Simulation summary

revPBE gives KIn(TeO3)2 (space group Pnma) a ΔHf of -1.21 eV atom⁻¹.
r2SCAN-L predicts that defect chalcopyrite mercury thiogallate has a ΔHf of -0.64 eV atom⁻¹.
LAK predicts that HgCr2S4 (space group Fd-3m) has a ΔHf of -0.82 eV atom⁻¹.
In the lab, CrS (C2/c) shows a formation enthalpy of -155.65 kJ/mol, or -0.8066 eV/atom (monoclinic, 298 K). RPA gives chromium monosulfide (space group C2/c) (on the r2SCAN structure) a ΔHf of -0.76 eV atom⁻¹.
r2SCANh predicts that Cs2TeI6 (space group Fm-3m) has a ΔHf of -0.96 eV atom⁻¹.
Experimentally, Mg48Si34O85(OH)62 (Pm) has a formation enthalpy of -71425 kJ/mol (antigorite, 298.15 K). PBE0 predicts that Mg48Si34O85(OH)62 (space group Pm) has a ΔHf of -2.37 eV atom⁻¹.
When ZrPt (Cmcm) is measured, the formation enthalpy is -190 kJ/mol. r2SCAN+rVV10, corrected for spin-orbit coupling predicts that B33 ZrPt has a ΔHf of -1.18 eV atom⁻¹.
As measured, CrF3 (R-3c) has a formation enthalpy of -1147 kJ/mol (298.15 K, critical assessment of measured equilibria). r2SCAN+rVV10 predicts that chromium trifluoride (space group R-3c) has a ΔHf of -3.13 eV atom⁻¹.
PBE gives perovskite barium zirconium sulfide a ΔHf of -1.86 eV atom⁻¹.
BLYP predicts that YNiC2 (space group Amm2) has a ΔHf of -0.35 eV atom⁻¹.
revPBE+D3 gives RbAuI3 (space group C2/m) a ΔHf of -0.61 eV atom⁻¹.
vdW-DF3-opt2 predicts that weissbergite (TlSbS2) (space group P-1) has a ΔHf of -0.38 eV atom⁻¹.